DFT results

| Crystal | Symmetry | Case | Method | Average volume per atom [Å3/atom] | measured |
|---|---|---|---|---|---|
| ordered Mg0.75Cd0.25O | Pm-3m, No. 221 | - | r²SCAN | 10.6 | - |
| ordered CdS0.1Se0.8Te0.1 | Cm, No. 8 | - | PET-MAD-S 1.6 (machine-learned potential) | 29.1 | - |
| ordered PbSe0.5S0.5 | P-4m2, No. 115 | - | r²SCAN | 38.0 | - |
| ordered W0.5Mo0.5 | R3, No. 146 | +1% uniaxial strain parallel to [1-100] | EAM (force field) | 16.6 | - |
| GeSc2Se2Te2 | I-4m2 | -2.4% biaxial strain in the (001) plane | r²SCAN | 25.1 | - |
| Sb2Te3 | R-3m | +2% biaxial strain in the (0001) plane | CHGNet 0.3.0+D3(BJ) (machine-learned potential) | 31.7 | unstrained Sb2Te3 (R-3m): volume 31.97 Å³/atom (302 K, diffraction) |
| Ti3Cu2Al | Pmmn | +2.4% uniaxial strain along [010] | r²SCAN | 15.0 | - |
| wurtzite MgTe | - | - | PBEsol+D3 | 32.9 | volume 32.42 Å³/atom (diffraction) |
| InGa2P2As | Imm2, No. 44 | - | GFN1-xTB (tight binding) | 23.6 | - |
| ordered In0.5Ga0.5P0.5As0.5 | R3m, No. 160 | biaxial ε∥ = +2.4%, (0001) plane | PBEsol | 24.9 | - |
| Mo3HfN4 | P-3m1, No. 164 | biaxial ε∥ = -3%, (0001) plane | r²SCAN | 10.0 | - |
| SnGeSi | Imm2, No. 44 | +3% uniaxial strain parallel to [100] | r²SCAN | 26.0 | - |
| columbite TiO2 | - | biaxial ε∥ = +2.4%, (010) plane | PBEsol | 10.4 | unstrained TiO2 (P42/mnm): volume 10.41 Å³/atom (diffraction) |
| ordered Zr0.125Ti0.875N | P2/m, No. 10 | - | PBEsol | 9.6 | - |
| fluorite-type CoSi2 | - | +3% uniaxial strain parallel to [111] | PBE | 13.0 | unstrained CoSi2 (Fm-3m): volume 12.87 Å³/atom (diffraction) |
| ZnPbO2 | P4mm, No. 99 | at 6 gigapascals | rev-vdW-DF2 | 14.3 | - |